Simulation summary

trigonal MoS₃TeZr [P3m1] by PBE+D3(BJ) => formation enthalpy -0.94 eV per atom
rhombohedral Al₂As₃Bi₂Ga₃ [R3m] by GGA-PBEsol => formation enthalpy -0.09 eV per atom
trigonal Al₃AsSb₂ [P3m1], ε_[112̄0] = -3%, uniaxial by PET-OMat-S (machine-learned potential) => volume 27.5 Å³ per atom
orthorhombic Al₈Co₃Ru₅ [Pmmm] by GGA-PBEsol => density of states N(E) averaged over approximately EF ± 0.4 eV 0.613 states/eV per atom
MnFe2Pt9 [P4/mmm] by r²SCAN => density of states N(E) averaged over approximately EF ± 0.4 eV 0.695 states/eV per atom, spin polarization near EF -11.71 %, maximum spin magnetic moment on a single atom 4.082 Bohr magnetons
zinc-blende gallium nitride by optB88-vdW => G_Hill 94.56 GPa, modulus of elasticity (Hill average) 237.1 GPa, C11 233.2 GPa, C12 123.9 GPa, C44 136.5 GPa [lab value: C11 285 GPa (4.7 K, picosecond acoustics); GaN (F-43m): Young's modulus 293 GPa (film, Berkovich nanoindentation), C12 149 GPa (film, 515 nm, 295 K, surface Brillouin scattering), C44 157.7 GPa (film, 515 nm, 295 K, surface Brillouin scattering); GaN (P63mc): shear modulus 120 GPa (isotropic average)]
marcasite-type FeP2 [Pnnm] by GW (G₀W₀@PBE) => calculated E_gap 0.55 eV [lab value: band gap 0.4 eV (C18)]
karrooite (magnesium dititanate) by SevenNet-0 (machine-learned potential) => volume 11.7 Å³ per atom [lab value: volume 11.37 Å³/atom (diffraction)]
CaF2 [Pmc21] by revPBE => volume 15.0 Å³ per atom [lab value: CaF2 (Fm-3m): volume 13.58 Å³/atom (diffraction)]
cubic AsLiRh₂ [Fm3̄m], 3 GPa by optB88-vdW => volume 12.9 Å³ per atom
monoclinic ordered Ga₀.₇₅Al₀.₂₅P [Cm], (001) biaxial strain, ε∥ = +3%, ε⊥ = 0 by MS2 => calculated smallest direct gap 1.629 eV
cubic Bi (bismuth) [Im3̄m] by GGA-PBEsol => density of states N(E) averaged over approximately EF ± 0.4 eV 0.678 states/eV per atom
hexagonal SnTa₂ [P6₃/mmc] by AM05 => density of states N(E) averaged over approximately EF ± 0.2 eV 0.825 states/eV per atom
TaSe₂ (tantalum diselenide), sheet, uniaxial strain εxx = +1.5%, x ∥ shortest lattice vector by r²SCAN => density of states N(E) averaged over approximately EF ± 0.2 eV 0.757 states/eV per atom
CdZrCSe [P3m1] by GGA-PBE => unit cell dimension a 4.024 Å, c lattice constant 6.589 Å, crystal density 5.295 g/cm3, ⟨dNN⟩ 2.229 Å, shortest bond length from Cd to its first coordination sphere 2.346 Å, longest center-to-vertex distance in the Cd coordination polyhedron 2.346 Å
monoclinic IrNi₂PdSi₄ [Pm], +1% equibiaxial strain in (010) by PET-OMat-S (machine-learned potential) => volume 13.6 Å³ per atom
rock-salt ZrC [Fm-3m] by GGA-PBE => volume 13.2 Å³ per atom [lab value: volume 12.98 Å³/atom (298 K, diffraction)]
hexagonal AlN (aluminum nitride) [P6̄m2] by WC => volume 9.0 Å³ per atom [lab value: AlN (P63mc): volume 10.43 Å³/atom (diffraction)]
spinel iron chromium sulfide, 2.5 GPa by GGA-PBE => total magnetic moment per atom 0.29 μB per atom [lab value: FeCr2S4 (spinel, Fd-3m) at ambient pressure: saturation moment per atom 0.227 μB]
trigonal GeS₃Sn₂ [P3̄m1] by GGA-PBE (remark: without LO-TO splitting) => highest-frequency Γ mode without LO–TO splitting 230 cm^-1
trigonal Al₂Si₂Sr [P3̄m1], 6 GPa by r²SCAN => change in cell volume -7.721 %
orthorhombic C₄PbSi₃ [Pmm2] by GGA-PBEsol => softest optical mode frequency at q = 0 (negative if unstable) 132.7 cm^-1
In2GaNAs2 [P3m1] by PET-MAD-S 1.6 (machine-learned potential) => formation enthalpy -0.19 eV per atom
hexagonal niobium diboride, +2% axial strain along [0001] at fixed cross-section by LDA => density of states N(E) averaged over approximately EF ± 0.2 eV 0.353 states/eV per atom, average Fermi velocity 8.127 10⁵ m/s
Y4PO4Cl [C2/m] by SevenNet-l3i5 (machine-learned potential) (remark: without LO-TO splitting) => highest-frequency Γ mode without LO–TO splitting 546 cm^-1
orthorhombic S₃SeSnW [Ima2] by GGA-PBEsol => volume 23.4 Å³ per atom
orthorhombic KLaO₆Zr₂ [Pmm2], same cell size and shape as KLaTi₂O₆ by GGA-PBE => ε(0) 34.4
orthorhombic O₆Si₂Sn [C222], ε_[010] = +1%, uniaxial by LDA => strain-induced change in total energy 0.181 meV/atom, uniaxial stress σ (positive in tension) 0.466 GPa
thiogallate-type cadmium thioaluminate, 4 GPa by GGA-PBEsol => electron band mass 0.36 m_0
tetragonal PbCl₂ (lead chloride) [P4₂/mnm] by GGA-PBE => hole effective mass (harmonic mean over directions) 1.661 m_0
arsenopyrite (iron arsenic sulfide) by HSE => calculated smallest direct gap 1.763 eV [lab value: band gap 0.78 eV]
HfZr3Se8 [P-4m2] by HSE06@PBE (remark: doubtful: the step to a band edge, which was taken from another method's bands, may not hold here) => calculated E_gap 1.11 eV